Calculated properties

Within DFT (LDA), RuPSe in P21/c is found to have a calculated min. direct gap of 0.844 eV.

Ti2MnIn in Cmmm was studied in DFT-PBEsol (remark: doubtful: it relaxed to a cell whose proportions differ from the given one's by over 8%), where its electronic DOS in a window of about ±0.4 eV centered on the Fermi energy equals 0.604 states/eV per atom.

Within DFT-HSE06, MgRh₂ in Fd-3m, No. 227 is found to have a volume per atom of 15.6 Å^3/atom.

BeIn₂SnAs₂P₂ in C2, No. 5 (at 3 GPa) was studied in DFT-HSE06, where its wavenumber of the lowest-lying optical phonon at the Brillouin zone centre (negative if imaginary) equals 72.96 cm-1.

CdHgSTe in Cm, No. 8 was studied in DFT-r2SCAN, where its wavenumber of the lowest-lying optical phonon at the Brillouin zone centre (negative if imaginary) equals 18.72 cm-1.

Within DFT-PBEsol, BaHfSb₂ in R-3m, No. 166 (on the lattice of BaHfAs2) is found to have a wavenumber of the lowest-lying optical phonon at the Brillouin zone centre (negative if imaginary) of 115.8 cm-1.

GaAsO₄ in Cmmm, No. 65 (on the lattice of AlAsO4) was studied in DFT-PBEsol, where its static dielectric constant κ equals 13.5.

Within PBE0-1/3, YAgF4 in P4/mmm is found to have a calculated energy gap of 6.43 eV.

Within mBEEF, Mg₂Si in Fm-3m, No. 225 (-1.5% biaxial strain in the (110) plane) is found to have a calculated energy gap of 0.52 eV. Measurements on unstrained Mg2Si (Fm-3m) find a band gap of 0.77 eV (extrapolated to 0 K).

Within DFT-PBEsol, fcc Ca in Fm-3m, No. 225 (+3% uniaxial strain along [111]) is found to have a volume per atom of 41.4 Å^3/atom. In experiments on unstrained Ca (Fm-3m), the volume is 43.93 Å³/atom (298 K, diffraction).

Within PET-OMAD-S (machine-learned potential), chalcopyrite ZnGeAs₂ in I-42d, No. 122 is found to have an average κ_L at 300 K of 16.34 W m-1 K-1, a basal-plane (⊥ c) lattice thermal conductivity at T = 300 K of 16.36 W m-1 K-1, a phonon thermal conductivity along the c-axis at 300 K of 16.29 W m-1 K-1 and a lattice thermal conductivity (κ_xx + κ_yy + κ_zz)/3 at 300 K with one isotope per element of 16.79 W m-1 K-1. In experiments on ZnGeAs2 (I-42d), the thermal conductivity is 0.11 W/(cm K) (300 K) and the thermal conductivity is 0.114 W/(cm K) (chalcopyrite).

Within DFT-r2SCAN, brookite TiO2 in Pbca (+0.8% uniaxial strain along [001]) is found to have a static dielectric constant κ of 62.3. In the lab, unstrained TiO2 (brookite, Pbca) shows a static permittivity of 80 (natural mineral sample).

Within PET-OMAD-S (machine-learned potential), TiCuZnGe in Pmmm, No. 47 is found to have a bulk modulus B of 121 GPa.

Within PET-OMat-S (machine-learned potential), Be₂Zn₂STe₃ in Pm, No. 6 is found to have a ΔE_f of -0.50 eV atom⁻¹.

CdZn₃Se₄ in P-4m2, No. 115 (-1.5% biaxial strain in the (110) plane) was studied in Stillinger-Weber (force field), where its volume per atom equals 23.6 Å^3/atom.

NbSi in Fm-3m was studied in r²SCAN+rVV10, where its electronic DOS in a window of about ±0.2 eV centered on the Fermi energy equals 0.642 states/eV per atom and its average electron speed at the Fermi level equals 5.808 10⁵ m/s.

TiZrSnC in P6₃mc, No. 186 (on the lattice of ScZrSnC) was studied in DFT-PBEsol, where its electronic DOS in a window of about ±0.2 eV centered on the Fermi energy equals 0.488 states/eV per atom.

Within DFT-PBEsol, KAuS₂ in P4/mbm, No. 127 is found to have an average ε_∞ of 6.651 and a direction-averaged n(0) of 2.579.

Within DFT-PBEsol, Sr2LuAgF8 in I4/mmm is found to have a C33 of 143.5 GPa, a C44 of 26.87 GPa, a Poisson's ratio from the Hill-averaged bulk and shear moduli of 0.336, a polycrystalline P-wave velocity of 4.558 km s⁻¹, a transverse sound velocity v_t of the polycrystalline aggregate of 2.264 km s⁻¹ and a Debye temperature (elastic) of 308.1 K.

Within DFT-HSE06, CaCu₂S₂ in P-3m1, No. 164 is found to have a volume per atom of 17.5 Å^3/atom.

Within DFT-PBEsol, Nb6MoW3 in Amm2 is found to have a polycrystalline P-wave velocity of 5.201 km s⁻¹, a transverse sound velocity v_t of the polycrystalline aggregate of 2.445 km s⁻¹ and a Debye temperature (elastic) of 321.0 K.

HfCu₂ in P6/mmm, No. 191 (+2.25% biaxial strain in the (0001) plane) was studied in SG4, where its electronic DOS in a window of about ±0.2 eV centered on the Fermi energy equals 0.554 states/eV per atom, its average electron speed at the Fermi level equals 4.482 10⁵ m/s and its ⟨σ_∥⟩ (tension positive) equals 5.212 GPa.

TaW₅ in Cmmm, No. 65 was studied in DFT-r2SCAN, where its lattice constant a equals 4.504 angstrom, its unit-cell parameter b equals 9.573 angstrom, its c-axis lattice parameter equals 4.504 angstrom, its density ρ equals 18.81 g/cm3, its mean nearest-neighbour (NN) spacing equals 2.749 angstrom and its min. Ta–1NN distance equals 2.767 angstrom.

Mg₄Nb₂PdAu₅ in I4/mmm, No. 139 was studied in DFT-PBEsol, where its bulk modulus B equals 122 GPa.

Within DFT-HSE06, SrK₂SiS₃Se in P1, No. 1 (remark: without LO-TO splitting) is found to have a highest-frequency Γ mode without LO–TO splitting of 521 cm-1.

Ca2MnI6 in P-31m was studied in rVV10, where its wavenumber of the lowest-lying optical phonon at the Brillouin zone centre (negative if imaginary) equals 33.99 cm-1.

Ta₂Ru₃IrAl₂ in P4mm, No. 99 was studied in DFT-PBEsol, where its calculated energy gap equals 0.00 eV.

Mg₂Al₃GaO₈ in R-3m, No. 166 was studied in DFT-r2SCAN, where its frequency of the highest optical mode at Γ in the computed cell equals 750.6 cm-1 and its E_mix (ref. MgAl₂O₄ and MgGa₂O₄, both Fd-3m) equals 5.576 meV/atom.

Within r²SCAN+D3(BJ)-ATM, Fr2K2OI2 in I4/mmm (remark: without LO-TO splitting) is found to have a highest-frequency Γ mode without LO–TO splitting of 256 cm-1.

Ca₂YS₃ in P-3m1, No. 164 was studied in DFT (LDA), where its electronic DOS in a window of about ±0.2 eV centered on the Fermi energy equals 0.209 states/eV per atom.

Within optB86b-vdW, tetradymite-type Bi2Te2Se in R-3m (+3% uniaxial strain along [1-100], other dimensions held) is found to have a total energy per atom referenced to zero strain of 6.317 meV/atom and a uniaxial stress (+ tensile, − compressive) of 2.040 GPa.

Within HSE12s+SOC, Ti₄Al₃ in P6/mmm, No. 191 is found to have a wavenumber of the lowest-lying optical phonon at the Brillouin zone centre (negative if imaginary) of 157.8 cm-1.